Simulation summary

formula; space group; method; result; measured
Co2Al3F15; P2; r2SCAN+U; "largest atom-resolved magnetic moment 3.12 Bohr magnetons; saturation magnetisation μ_0M_s 0.00 T; E(lowest non-FM order) − E(FM) -142 meV per magnetic atom"; -
manganese monoxide; P42/mnm; r²SCAN; "largest atom-resolved magnetic moment 3.86 Bohr magnetons; saturation magnetisation μ_0M_s 0.00 T; E(lowest non-FM order) − E(FM) -202 meV per magnetic atom"; MnO (Fm-3m): ordered moment 4.79 μB (for Mn)
tetragonal spinel CoV2O4; -; r2SCAN+U+rVV10; "largest atom-resolved magnetic moment 2.46 Bohr magnetons; saturation magnetisation μ_0M_s 0.16 T; E(lowest non-FM order) − E(FM) -57 meV per magnetic atom"; "CoV2O4 (spinel, Fd-3m): saturation moment per atom 0.171 μB; CoV2O4 (spinel, ferrimagnetic, Fd-3m): ordered moment 3.05 μB (for Co, 5 K, neutron diffraction)"
ThMnNi4; Pmma; r²SCAN; "largest atom-resolved magnetic moment 3.50 Bohr magnetons; saturation magnetisation μ_0M_s 0.63 T; absolute spin polarisation at the Fermi level 39 %; E(lowest non-FM order) − E(FM) 28 meV per magnetic atom"; -
EuRhH2; P4/mmm; r²SCAN; "largest atom-resolved magnetic moment 6.66 Bohr magnetons; saturation magnetisation μ_0M_s 1.61 T; absolute spin polarisation at the Fermi level 76 %; E(lowest non-FM order) − E(FM) 14 meV per magnetic atom"; -
LiNiFeF6; C2/m; PBE; "largest atom-resolved magnetic moment 3.80 Bohr magnetons; saturation magnetisation μ_0M_s 0.34 T; E(lowest non-FM order) − E(FM) -47 meV per magnetic atom"; -
NaMnVO4; C2/c; r2SCAN+U; "largest atom-resolved magnetic moment 4.03 Bohr magnetons; saturation magnetisation μ_0M_s 0.00 T; E(lowest non-FM order) − E(FM) -1.5 meV per magnetic atom"; -
MnFeSiO4; Ima2; r2SCAN+U; "largest atom-resolved magnetic moment 4.25 Bohr magnetons; saturation magnetisation μ_0M_s 0.00 T; E(lowest non-FM order) − E(FM) -39 meV per magnetic atom"; -